According to SCAN, WRuIr$_2$O$_8$ (space group Cmm2) (+3% strain along [100], no Poisson relaxation) has a density of states within about 0.4 eV of the Fermi level of 0.466 states/eV per atom. According to PBEsol, La$_3$Pt$_2$CuIn$_3$ (space group P$\bar{6}$2m) (sheared by +1.5% between the [0001] and [1$\bar{1}$00] axes) has a density of states within about 0.2 eV of the Fermi level of 0.618 states/eV per atom, an energy relative to the unstrained cell of 0.814 meV/atom and a shear stress of 0.760 GPa. According to rVV10, C12H12N2Te2 (space group P-1) has a hole mass (harmonic mean over directions) of 1.099 m_e. At the r2SCAN+D3(BJ) level, Hf$_4$ZrS$_8$Te$_2$ (space group C2/m) (at 1.5 GPa) shows a lattice constant a of 22.14 Å, a lattice constant b of 3.669 Å, a lattice constant c of 8.923 Å, a density of 6.243 g/cm³, a mean distance to the nearest neighbour of 2.552 Å and a shortest distance from Te to its first shell of neighbours of 2.847 Å. At the PBEsol level, platinum monogermanide (space group P6$_3$/mmc) shows a bulk modulus of 170 GPa. According to r²SCAN, Ta3W (space group Immm) has a lattice constant a of 3.256 Å, a lattice constant b of 4.626 Å, a lattice constant c of 9.261 Å, a density of 17.30 g/cm³, a mean distance to the nearest neighbour of 2.778 Å and a shortest distance from W to its first shell of neighbours of 2.761 Å. According to HSE06, CBr$_2$O$_4$ (space group Pna2$_1$) (remark: doubtful) has a mean electron effective mass of 2.54 electron masses. At the WC level, Pd$_3$Pb$_4$ (space group R$\bar{3}$m) shows a density of states within about 0.2 eV of the Fermi level of 0.436 states/eV per atom. According to r²SCAN, RaCaScSbO$_6$ (space group F$\bar{4}$3m) has a mean electron effective mass of 0.57 electron masses. According to SevenNet-0 (machine-learned potential), Ni$_2$PdAl (space group P4/mmm) has a shear modulus (Hill average) of 57.66 GPa, a Young's modulus (Hill average) of 154.3 GPa, an elastic constant C11 of 202.4 GPa, an elastic constant C12 of 164.5 GPa, an elastic constant C13 of 125.7 GPa and an elastic constant C33 of 196.7 GPa. At the LDA level, CaO$_4$ (space group P2/m) (remark: without LO-TO splitting) shows a highest zone-center phonon frequency of 1412 cm⁻¹. According to EAM (force field), Ti$_2$W$_{10}$Al$_3$Cu (space group Fmm2) (biaxial ε$_∥$ = +4.5%, (001) plane) has an energy relative to the unstrained cell of 96.44 meV/atom and a mean in-plane stress, positive in tension of 19.57 GPa. According to HSE06, Ru5Rh (space group C2/m) (+2.4% biaxial strain in the (001) plane, other dimensions held) has a density of states within about 0.4 eV of the Fermi level of 0.759 states/eV per atom. At the PBEsol level, Fe$_2$S$_3$N (space group Cc) shows a density of states within about 0.4 eV of the Fermi level of 0.365 states/eV per atom, a spin polarisation near the Fermi level of -5.11 %, a largest spin moment on one atom of 0.236 μB and an energy relative to the Pm order of -50.55 meV/atom. According to r²SCAN, tetragonal molybdenum dioxide (biaxial ε$_∥$ = +0.75%, (110) plane) has a volume of 11.5 Å³ per atom. As measured, unstrained MoO2 (P42/mnm) has a volume of 11.02 Å³/atom (diffraction). According to SevenNet-l3i5 (machine-learned potential), Y4CSn2 (space group I4/mmm) has a bulk modulus of 65 GPa. At the PBEsol+DMFT level, Nb2Co (space group P-3m1) (-1% biaxial strain in the (0001) plane) shows a calculated band gap of 0.00 eV. At the BEEF-vdW level, ZrTiSe$_6$ (space group P$\bar{1}$) (cell parameters taken from ZrTiTe$_6$) shows a calculated smallest direct gap of 0.835 eV. According to rev-vdW-DF2, Co2S (space group Cmcm) (+1.5% shear strain between [001] and [100]) has a density of states within about 0.2 eV of the Fermi level of 1.036 states/eV per atom, an energy relative to the unstrained cell of 1.161 meV/atom and a shear stress of 1.783 GPa. According to HISS, Pb$_2$HfZrO$_6$ (space group Fm$\bar{3}$m) (cell parameters taken from Pb$_2$HfTiO$_6$) has a calculated band gap of 4.03 eV. According to BEEF-vdW, Co$_5$Mo$_3$ (space group P4/mmm) (remark: doubtful: it includes the strain energy of another functional's geometry) has a formation energy of 0.16 eV per atom. At the r²SCAN level, BeNa$_2$SiTeSe$_3$ (space group P1) shows a hole mass (harmonic mean over directions) of 0.535 m_e. At the HSE06 level, BaZrN$_2$ (space group P4/nmm) (under uniaxial strain of +1.5% in the [001] direction) shows a mean electron effective mass of 0.33 electron masses. According to HSE06, Ga$_5$P$_3$As$_2$ (space group C2) has a calculated smallest direct gap of 2.219 eV and a median energy of the optical transitions of 5.126 eV. In the lab, GaP0.6As0.4 (alloy, F-43m) shows a smallest direct gap of 2.16 eV (polycrystal, 1e+17 carriers per cm³, 300 K, electroreflectance). According to HSE06+D3(BJ), Li$_4$H$_{16}$As$_3$PC$_4$O$_{12}$ (space group P1) (remark: doubtful: the cell isn't fully relaxed) has a calculated band gap of 6.64 eV. According to HSE06, MgTiAg$_4$ (space group Cmmm) (under uniaxial strain of -0.75% in the [100] direction) has a calculated band gap of 0.00 eV. According to PBEsol, ScTi$_2$N$_3$ (space group P$\bar{3}$m1) has a lowest optical phonon at the zone centre (negative if imaginary) of 194.3 cm⁻¹. According to PBEsol, SrCu2O2 (space group I41/amd) (+3% biaxial strain in the (100) plane) has a hole mass (harmonic mean over directions) of 0.674 m_e and an energy relative to the unstrained cell of 12.04 meV/atom. According to HSE06, Mg$_3$ZnSeS$_2$Te (space group Pmm2) (Pmm2 atomic arrangement with 57% mixed pairs) has a volume of 25.1 Å³ per atom. At the PET-OMAD-S (machine-learned potential) level, CdZn2SeTe2 (space group P3m1) shows a lowest optical phonon at the zone centre (negative if imaginary) of 32.30 cm⁻¹. At the HSE06 level, Be$_4$HgTe$_5$ (space group I$\bar{4}$m2) (remark: doubtful: it includes the strain energy of another functional's geometry) shows a formation energy of -0.41 eV per atom. According to HLE16, Ba$_3$As$_2$S$_8$ (space group P$\bar{3}$m1) (biaxial ε$_∥$ = +1.5%, (0001) plane) has a calculated smallest direct gap of 1.798 eV.